How well do first-principles methods describe AlCl3 (C2/m)?

Volume. Calculations give 24.15 Å³/atom with MS2, 24.19 Å³/atom with GGA-PBEsol, 21.93 Å³/atom with r2SCAN+D3(BJ), 21.45 Å³/atom with revPBE+D3(BJ), 22.42 Å³/atom with vdW-DF-cx, 26 Å³/atom with PBE0, 23.37 Å³/atom with r²SCAN, 22.24 Å³/atom with rev-vdW-DF2, 26.7 Å³/atom with GGA-PBE, 26.01 Å³/atom with HSE, 21.11 Å³/atom with PET-OMAD-S+D3(BJ) (machine-learned potential), 22.39 Å³/atom with rVV10, 20.87 Å³/atom with LDA and 23.21 Å³/atom with r2SCAN0. In the lab it is 22.09 Å³/atom (diffraction).

Density. Calculations give 2.496 g/cm³ with r2SCAN+D3(BJ), 2.47 g/cm³ with r2SCAN+D4, 2.475 g/cm³ with PBE+D3(BJ), 2.37 g/cm³ with r²SCAN, 2.49 g/cm³ with rev-vdW-DF2 and 2.51 g/cm³ with r2SCAN+rVV10. Experiment gives 2.47 g/cm³ (298 K), 2.44 g/cm³ (D015), 2.4 g/cm³ (298 K) and 2.48 g/cm³ (monoclinic, calculated from crystal structure).

Formation energy. Calculations give -1.661 eV/atom with HSE, -1.833 eV/atom with r2SCAN+D4, -1.669 eV/atom with PBE0, -1.648 eV/atom with revPBE+D3, -1.797 eV/atom with r2SCANh, -1.718 eV/atom with vdW-DF-cx, -1.895 eV/atom with LDA, -1.782 eV/atom with r²SCAN, -1.661 eV/atom with PBE+D3(BJ), -1.77 eV/atom with PET-OMATPES (a learned potential that was trained on r2SCAN), at its own relaxed structure and not DFT's, -1.809 eV/atom with SCAN, -1.559 eV/atom with GGA-PBE, -1.642 eV/atom with BEEF-vdW, with its ensemble's spread and -1.856 eV/atom with r2SCAN+rVV10. Experiment gives -704.2 kJ/mol, or -1.825 eV/atom (formation enthalpy, 298.15 K), -704 kJ/mol, or -1.82 eV/atom (formation enthalpy, monoclinic, 298.15 K), -705.5 kJ/mol, or -1.828 eV/atom (formation enthalpy, monoclinic, D0_15 type, 298 K) and -166.8 kcal/mol, or -1.808 eV/atom (formation enthalpy, monoclinic, 298 K).

Cohesive energy. Calculations give 3.65 eV/atom with r²SCAN, 3.51 eV/atom with RPA, on the r2SCAN+rVV10 structure, 3.72 eV/atom with diffusion Monte Carlo, on the r2SCAN+rVV10 structure, 3.76 eV/atom with AFQMC, on the r2SCAN+rVV10 structure and 3.78 eV/atom with r2SCAN+rVV10. Experiment gives 1395.6 kJ/mol, or 3.6161 eV per atom (298.15 K, enthalpy of atomisation at 298 K), 333.6 kcal/mol, or 3.617 eV per atom and 3.59 eV per atom (heats of formation).